DFT results

Formula, Symmetry, Case, Theory, Remark, Result, experiment
intermetallic Hf2AgCu, P4mm, -, r²SCAN+SOC, -, ΔH_f -0.1 eV/atom, -
calcium lead telluride (CaPb2Te3), Immm, -, HSE06, -, calculated band gap E_g 1.6 eV, -
intermetallic Sc2RuIr, P4/mmm, -, r²SCAN+rVV10, doubtful: it includes the strain energy of another functional's geometry, ΔH_f -0.9 eV/atom, -
intermetallic Mg2ScAu, P4mm, -, LDA, -, ΔH_f -0.4 eV/atom, -
intermetallic InCu2Bi, Pmmn, -, HSEsol, -, volume per atom 19 A^3/atom, -
1T-SnS2, -, +0.8% equibiaxial strain in (10-10), HSE06+D3, without LO-TO splitting, highest optical phonon frequency at Γ 352 1/cm, "unstrained SnS2 (P-3m1): highest zone-centre phonon 339 cm⁻¹ (single crystal, room-temperature far-infrared reflectivity)"
PtIn2, Fm-3m, +2.25% uniaxial strain along [110], r²SCAN+SOC, -, density of states within about 0.2 eV of the Fermi energy 0.371 states/eV per atom; mean Fermi speed 11.24 10⁵ m/s; strain energy E_s 3.244 meV atom⁻¹; stress along the uniaxial loading direction (positive for tension) 2.150 GPa, -
La2SeSO6Cl2, Pm, -, LDA, -, ΔH_f -2.4 eV/atom, -